Calculated properties

Compound & Space group & System & Theory & Remark & Highest-frequency Γ mode without LO–TO splitting [cm-1] & experimental value \\
\hline
YAgK$_2$I$_6$ & R3, #146 & - & PET-MAD-S 1.6 (machine-learned potential) & without LO-TO splitting & 150 & - \\
Al$_3$Cu$_2$IrY$_3$ & P$\bar{6}$2m, #189 & - & PBEsol & without LO-TO splitting & 312 & - \\
CdNaPSe$_4$ & I$\bar{4}$, #82 & in the NaCdPS$_4$ lattice & r2SCAN & without LO-TO splitting & 447 & - \\
Na2BiInTe4 & P2/m & - & PBEsol & without LO-TO splitting & 156 & - \\
Pt$_8$B$_3$C & P422, #89 & in the Fe$_8$B$_3$C lattice & MACE-MPA-0 (machine-learned potential) & without LO-TO splitting & 733 & - \\
In$_2$NAs & P$\bar{4}$m2, #115 & - & PBEsol & without LO-TO splitting & 470 & - \\
PtZn2Al & P63/mmc & - & PBEsol & without LO-TO splitting & 365 & - \\
InCd$_2$KSe$_4$ & I$\bar{4}$2m, #121 & - & HSE06 & doubtful: it relaxed to a cell whose proportions differ from the given one's by over 8%; without LO-TO splitting & 214 & - \\
PbAg$_2$I$_4$ & C2/m, #12 & - & r2SCAN & without LO-TO splitting & 125 & - \\
Ge$_5$Si$_2$C & P3m1, #156 & - & SevenNet-0 (machine-learned potential) & without LO-TO splitting & 676 & - \\
AlGaSc & P4/nmm, #129 & - & PBEsol & without LO-TO splitting & 317 & - \\
Cu$_4$ZrCd & F$\bar{4}$3m, #216 & - & PET-OMat-S (machine-learned potential) & without LO-TO splitting & 300 & - \\
NiAs-type AlAs & - & ε_[0001] = +2%, uniaxial & HSE06 & without LO-TO splitting & 383 & unstrained AlAs (zinc blende, F-43m): highest zone-centre phonon 363 cm⁻¹ (Raman) \\
MgMoN2 & P63/mmc & +3% biaxial strain in the (10-10) plane & vdW-DF3-opt1 & without LO-TO splitting & 735 & - \\
Ga$_3$PAsSb & Cm, #8 & - & SevenNet-0 (machine-learned potential) & without LO-TO splitting & 321 & - \\
Nb2Ta2GeSi & P4mm & - & BEEF-vdW & without LO-TO splitting & 373 & - \\
Pt$_2$Nb & Immm, #71 & +3% [010] uniaxial strain, lateral dimensions fixed & HSE06 & without LO-TO splitting & 180 & - \\
KRbS & F$\bar{4}$3m, #216 & - & r2SCAN & without LO-TO splitting & 158 & - \\
2H-BaNiO3 & P63/mmc & -3% uniaxial strain along [0001] & SevenNet-0 (machine-learned potential) & without LO-TO splitting & 540 & - \\
SnTi$_2$MgSrO$_8$ & Cm, #8 & - & PBEsol & without LO-TO splitting & 682 & - \\
MgH2CdO2Cl2 & P3m1 & - & HSE06 & without LO-TO splitting & 3802 & - \\
NaLiSrBr4 & Cm, monoclinic & - & PET-OMAD-S (machine-learned potential) & without LO-TO splitting & 289 & - \\
GaAsS4 & I-4, tetragonal & - & PBEsol & without LO-TO splitting & 400 & - \\
Ba2SrCu3O6 & C2/m & - & PBEsol & without LO-TO splitting & 465 & - \\
LuCdNO & Pmma, #51 & in the MgLuNO lattice & PBEsol & without LO-TO splitting & 614 & - \\
hexagonal FeGe & P6/mmm, #191 & - & r2SCAN & without LO-TO splitting & 300 & FeGe (cubic B20, P213): highest zone-centre phonon 290 cm⁻¹ (single crystal, far-infrared reflectivity) \\
Cu2CdSiS2Se2 & Fmm2 & at 0.5 GPa & PBEsol & without LO-TO splitting & 461 & - \\
Cs2K2TiTe4 & C222, orthorhombic & - & PBEsol & without LO-TO splitting & 284 & - \\
PdMoTa$_2$ & P4/mmm, #123 & - & HSE06 & without LO-TO splitting & 252 & - \\
ordered Ga$_{0.6}$Al$_{0.4}$P$_{0.4}$Sb$_{0.6}$ & R3m, #160 & (0001) biaxial strain, ε = -0.5% & r2SCAN & without LO-TO splitting & 387 & - \\
Ni6Ge2Si & P-62m & - & PBEsol & without LO-TO splitting & 399 & - \\
ZnPb$_4$S$_5$ & I$\bar{4}$m2, #119 & - & PBEsol & without LO-TO splitting & 258 & - \\